When Ba3HfTi2O9 (Amm2) (+1.2% uniaxial strain along [001]) is calculated with SCAN, the calculated Eg is 3.05 eV.
We ran r²SCAN on trigonal Co3PdPt2 (P3m1, trigonal) (on the lattice of Co3PdNi2) and found that its calculated Eg is 0.00 eV.
When orthorhombic ordered Cd0.8Hg0.2Se0.4Te0.6 (Imm2, orthorhombic) is calculated with HSE06+D3(BJ), the calculated Eg is 1.00 eV.
When Sn4SiSe10 (P-3m1) is calculated with rVV10, the calculated Eg is 0.15 eV.
We ran GW (G₀W₀@PBE) on cubic perovskite potassium metatantalate and found that its calculated Eg is 3.31 eV. In experiments on it, the band gap is 3.4 eV.
When delafossite CuScO2 (R-3m) is calculated with r2SCAN+SOC, the calculated Eg is 2.45 eV. In experiments on CuScO2 (R-3m), the optical gap is 3.88 eV (3-layer polytype, powder, UV-vis absorption spectra).
When tetragonal MgNb2O6 (magnesium metaniobate) (P-421m, tetragonal) is calculated with HSE06@PBE, the calculated Eg is 4.43 eV. In the lab, MgNb2O6 (Pbcn) shows an optical gap of 4.2 eV (single crystal, 15 K, optical absorption edge).
We ran PBE0@PBE on an ultrathin sheet of GeSb2SeTe3 (+2% uniaxial strain along a shortest lattice vector, other dimensions held) and found that its calculated Eg is 1.49 eV.
When rhombohedral GeMo2PbTe6 (R3, rhombohedral) (+3% biaxial strain in the (0001) plane) is calculated with HSE, the calculated Eg is 0.00 eV.
When cubic PdSbSc (F-43m, cubic) (on the lattice of ScNiSb) is calculated with GW (G₀W₀@PBEsol), the calculated Eg is 0.54 eV.
When matlockite-type ClFSr (-2.4% biaxial strain in the (001) plane) is calculated with revPBE, the calculated Eg is 5.96 eV.
We ran GGA-PBEsol on rhombohedral ordered In0.5Ga0.5AlO3 (R3, rhombohedral) and found that its calculated Eg is 3.15 eV.
When an ultrathin sheet of MoTe2 (molybdenum(IV) telluride) (+6% uniaxial strain along a shortest lattice vector, other dimensions held) is calculated with GGA-PBE, the calculated Eg is 0.00 eV.
When tetragonal La3O9RuTi2 (P4/mmm, tetragonal) is calculated with GGA-PBEsol, the calculated Eg is 0.00 eV.
We ran PBE+D3(BJ) on CdI2-type platinum(IV) selenide (+1.6% biaxial strain in the (0001) plane) and found that its calculated Eg is 0.00 eV. As measured, PtSe2 (1T, P-3m1) has a band gap of 0.62 eV (film, bilayer, scanning tunneling spectroscopy).
When monoclinic ordered Sn0.2Si0.8 (Cm, monoclinic) (+0.5% biaxial strain in the (010) plane) is calculated with GLLB-SC (remark: doubtful: the k-points may have missed a band edge, or a crossing of bands), the calculated Eg is 0.60 eV.
When monoclinic ordered Hf0.5Zr0.5Se2 (C2/m, monoclinic) (+1% biaxial strain in the (100) plane) is calculated with PBE+D3(BJ), the calculated Eg is 0.17 eV.
When trigonal AlAs3In2 (P3m1, trigonal) is calculated with HSE, the calculated Eg is 0.62 eV.
We ran GW (G₀W₀@PBEsol) on macedonite (lead(II) titanate) and found that its calculated Eg is 3.51 eV.
We ran r²SCAN on trigonal F6ScV (P-31m, trigonal) and found that its calculated Eg is 0.00 eV.
We ran GGA-PBEsol on orthorhombic Cu3GaNi3Ta (Pmmm, orthorhombic) (-1.6% uniaxial strain along [100]) and found that its calculated Eg is 0.00 eV.
When alpha-I3InO9 is calculated with HSE06@PBE, the calculated Eg is 4.78 eV.
When rhombohedral O6TiV3 (R3, rhombohedral) (-0.5% biaxial strain in the (0001) plane) is calculated with HSEsol, the calculated Eg is 0.00 eV.
We ran PBE+D3(BJ) on trigonal NbS3Se3Sn2 (P3m1, trigonal) (-4.5% biaxial strain in the (0001) plane) and found that its calculated Eg is 0.00 eV.